{"formula": "ZrTiPt2Si2", "sg": "#115", "case": "under biaxial strain of -1.6% in the (100) plane", "xc": "DFT (PBEsol)", "cell volume per atom [Å^3/atom]": 17.3}
{"formula": "AlSb", "sg": "#136", "xc": "DFT (PBEsol)", "calculated min. direct gap [eV]": 0.959, "measured": "AlSb (cubic): smallest direct gap = 2.3 eV (4.2 K, at the Γ point)"}
{"formula": "YInN2", "sg": "#31", "xc": "DFT (PBEsol)", "lowest optical-branch frequency at the BZ center (negative for an imaginary mode) [cm^-1]": 84.54}
{"formula": "ZrW3S7Se", "sg": "#156", "xc": "vdW-DF3-opt1", "formation energy from the elements [eV/atom]": -0.86}
{"formula": "SO2", "sg": "P21", "xc": "CHGNet 0.3.0+D3(BJ) (machine-learned potential)", "remark": "without LO-TO splitting", "highest phonon wavenumber at q = 0 (without LO–TO splitting) [cm^-1]": 1191, "measured": "SO2 (Aea2): highest zone-centre phonon = 1322 cm⁻¹ (infrared absorption)"}
{"formula": "Zn5Se4Te", "sg": "I-4m2", "case": "+2% biaxial strain in the (100) plane, other dimensions held", "xc": "Stillinger-Weber (force field)", "remark": "without LO-TO splitting", "highest phonon wavenumber at q = 0 (without LO–TO splitting) [cm^-1]": 318}
{"formula": "YRhAuCu", "sg": "#47", "xc": "DFT (PBEsol)", "remark": "without LO-TO splitting", "highest phonon wavenumber at q = 0 (without LO–TO splitting) [cm^-1]": 204}
{"formula": "Cu4SnSiS6", "sg": "#8", "case": "under biaxial strain of -3.6% in the (001) plane, other dimensions fixed", "xc": "DD-PBE0", "calculated VBM–CBM gap [eV]": 1.26, "measured": "unstrained Cu2Sn0.5Si0.5S3 (alloy, Cc): band gap = 1.4 eV"}
{"formula": "WMo3S8", "sg": "#187", "xc": "DFT-LDA", "K_0 [GPa]": 67}
{"formula": "MgCu2Sn2", "sg": "C2/m", "xc": "rVV10", "formation energy from the elements [eV/atom]": 0.01}
{"formula": "Hf2WAu", "sg": "Cmmm", "xc": "HISS", "cell volume per atom [Å^3/atom]": 18.9}
{"formula": "SrZnO2", "sg": "R-3m", "case": "+2.4% biaxial strain in the (0001) plane", "xc": "rigid-ion Morse (force field)", "remark": "doubtful: it relaxed to a cell whose proportions differ from the given one's by over 8%", "E_strain [meV per atom]": 4.297, "mean in-plane normal stress in the tension-positive convention [GPa]": 1.406}
{"formula": "YRh2NiB", "sg": "#123", "case": "uniaxially strained by +2% along [100]", "xc": "HSE06 hybrid DFT", "average DOS within approximately ±0.2 eV of the Fermi level [states/eV per atom]": 0.053, "E_strain [meV per atom]": 4.656, "uniaxial stress σ (positive in tension) [GPa]": 5.377}
{"formula": "InBiV2O8", "sg": "#119", "xc": "DFT-LDA", "average ε_∞": 5.616, "static refractive index n(0) averaged over directions": 2.370, "signed birefringence (n_ε − n_ω)": 0.248}
{"formula": "Ba2OsInO6", "sg": "#225", "xc": "HSE06 hybrid DFT", "remark": "not the ground state", "calculated VBM–CBM gap [eV]": 2.26}
{"formula": "GaAlN2", "sg": "#160", "case": "under biaxial strain of +1% in the (0001) plane", "xc": "DFT (PBEsol)", "calculated min. direct gap [eV]": 2.586}
{"formula": "Ta5NbC4", "sg": "P4/m", "case": "at 6 GPa", "xc": "r2SCAN+SOC", "calculated VBM–CBM gap [eV]": 0.00}
{"formula": "Cd2MnS3", "sg": "#186", "xc": "HSE06 hybrid DFT", "remark": "not the ground state", "lowest optical-branch frequency at the BZ center (negative for an imaginary mode) [cm^-1]": 27.84}
{"formula": "Ga2GeSe", "sg": "#122", "xc": "DFT (PBEsol)", "Debye temperature from elastic constants [K]": 289.2}
{"formula": "CsPdO6I", "sg": "#149", "xc": "MN12-L", "calculated VBM–CBM gap [eV]": 2.85}
{"formula": "WRu3O8", "sg": "#71", "xc": "PET-OMat-S (machine-learned potential)", "Hill shear modulus [GPa]": 102.8, "E_Hill [GPa]": 268.6, "Poisson's ratio (Voigt–Reuss–Hill average)": 0.306, "v_L (polycrystal) [km s⁻¹]": 6.912, "S-wave velocity of the polycrystalline material [km s⁻¹]": 3.656, "Debye temperature from elastic constants [K]": 546.1}
{"formula": "GeAs2Te4", "sg": "R-3m", "xc": "DFT-LDA", "cell volume per atom [Å^3/atom]": 26.6}
{"formula": "Zr2CSi", "sg": "Pmn21", "xc": "PET-OMat-S (machine-learned potential)", "remark": "doubtful: it relaxed to a cell whose proportions differ from the given one's by over 8%", "lowest optical-branch frequency at the BZ center (negative for an imaginary mode) [cm^-1]": 100.0}
{"formula": "LaTaAsO", "sg": "#129", "case": "constrained to the LaTaPO lattice", "xc": "r2SCAN-L", "calculated VBM–CBM gap [eV]": 0.00}